{"compound": "GaIn₂P₃", "space_group": "Imm2", "method": "LDA", "volume per atom [Å³ per atom]": 23.0}
{"compound": "NbO₆RuSr₂", "space_group": "I4/m", "system": "under uniaxial strain of -3% in the [110] direction", "method": "MACE-MPA-0 (machine-learned potential)", "volume per atom [Å³ per atom]": 12.9}
{"compound": "AlGaIn₂O₆", "space_group": "R3", "system": "under uniaxial strain of +1.2% in the [1-100] direction", "method": "MACE-MPA-0 (machine-learned potential)", "volume per atom [Å³ per atom]": 11.0}
{"compound": "N₂SnZn", "space_group": "R3m", "method": "PBEsol", "volume per atom [Å³ per atom]": 13.5}
{"compound": "D03 TaW₃", "method": "PBEsol", "volume per atom [Å³ per atom]": 16.1}
{"compound": "Al₁₀MoW", "space_group": "P312", "method": "PBE", "volume per atom [Å³ per atom]": 15.5}
{"compound": "Pb₂SnTe₄", "space_group": "Ama2", "method": "AM05", "volume per atom [Å³ per atom]": 34.6}
{"compound": "AlAs₂In₂Sb", "space_group": "P3m1", "method": "PBE", "volume per atom [Å³ per atom]": 29.7}
{"compound": "BaO₂SSn", "space_group": "P4/mmm", "system": "4 GPa", "method": "PBE+D3", "volume per atom [Å³ per atom]": 17.8}
{"compound": "Mg₆O₇Zn", "space_group": "C2/m", "system": "ε_biax = -1% in the (100) plane", "method": "PBEsol", "volume per atom [Å³ per atom]": 9.2}
{"compound": "GeN₂OSi", "space_group": "Cm", "method": "LDA", "volume per atom [Å³ per atom]": 12.6}
{"compound": "Au₂CdPr", "space_group": "Fm-3m", "system": "ε_biax = +0.75% in the (001) plane", "method": "MACE-MPA-0 (machine-learned potential)", "remark": "not the ground state", "volume per atom [Å³ per atom]": 23.4}
{"compound": "ZrSi3C4", "space_group": "P3m1", "method": "PBE", "volume per atom [Å³ per atom]": 11.9}
{"compound": "InNaO", "space_group": "P4/mmm", "method": "MACE-MPA-0 (machine-learned potential)", "volume per atom [Å³ per atom]": 16.7}
{"compound": "C11b MoSi₂", "method": "LDA", "volume per atom [Å³ per atom]": 13.1, "measured": "volume 13.42 Å³/atom (diffraction)"}
{"compound": "HfO₆V₂", "space_group": "C2", "method": "PBEsol", "volume per atom [Å³ per atom]": 20.2}
{"compound": "DyGaO₃", "space_group": "R3c", "method": "PBE", "volume per atom [Å³ per atom]": 11.8}
{"compound": "MgTe", "space_group": "Fm-3m", "system": "under uniaxial strain of +2% in the [111] direction", "method": "r2SCAN+D3(BJ)+SOC", "volume per atom [Å³ per atom]": 26.0, "measured": "unstrained MgTe (P63mc): volume 32.42 Å³/atom (diffraction)"}
{"compound": "AlAsGaIn₂Sb₃", "space_group": "Cm", "method": "PBEsol", "volume per atom [Å³ per atom]": 30.0}
{"compound": "Sc2TaNbO8", "space_group": "Immm", "method": "r2SCAN", "volume per atom [Å³ per atom]": 11.9}
{"compound": "Ga2AlNAs2", "space_group": "I-4m2", "method": "PBEsol", "volume per atom [Å³ per atom]": 18.4}
{"compound": "Cd₂Mg₃S₃Se₃Zn", "space_group": "Cm", "system": "under uniaxial strain of +1.5% in the [010] direction", "method": "PET-MAD-S 1.6 (machine-learned potential)", "volume per atom [Å³ per atom]": 24.8}
{"compound": "Mo₂NbNi₁₂Ta", "space_group": "Pmm2", "method": "LDA", "volume per atom [Å³ per atom]": 11.4}
{"compound": "LuYAl2O6", "space_group": "I-42m", "method": "PBEsol", "volume per atom [Å³ per atom]": 9.9}
{"compound": "GeMoSi₃Ti₃", "space_group": "Pmm2", "system": "ε_biax = -1.2% in the (001) plane", "method": "PBEsol", "volume per atom [Å³ per atom]": 14.4}
{"compound": "Ga2TiO5", "space_group": "C2/c", "method": "PET-MAD-S 1.6 (machine-learned potential)", "volume per atom [Å³ per atom]": 10.1}
{"compound": "rock-salt MnO", "space_group": "Fm-3m", "method": "PBE", "remark": "not the ground state", "volume per atom [Å³ per atom]": 11.3, "measured": "volume 10.97 Å³/atom (diffraction)"}
{"compound": "Co₈MoTi₃", "space_group": "R3m", "method": "PBEsol", "volume per atom [Å³ per atom]": 11.7}
{"compound": "ZrSi5Ge6", "space_group": "P3m1", "method": "PBEsol", "volume per atom [Å³ per atom]": 22.3}
{"compound": "CO2", "space_group": "P3221", "system": "at 10 GPa", "method": "SevenNet-l3i5+D3(BJ) (machine-learned potential)", "volume per atom [Å³ per atom]": 7.1, "measured": "CO2 (Pa-3) at ambient pressure: volume 14.82 Å³/atom (150 K, diffraction)"}
{"compound": "HfN₄Nb₂Ta", "space_group": "P2/m", "system": "10 GPa", "method": "r2SCAN", "volume per atom [Å³ per atom]": 10.6}
{"compound": "NbO₄V", "space_group": "Pmmm", "system": "without spin polarization", "method": "PBE", "volume per atom [Å³ per atom]": 11.0}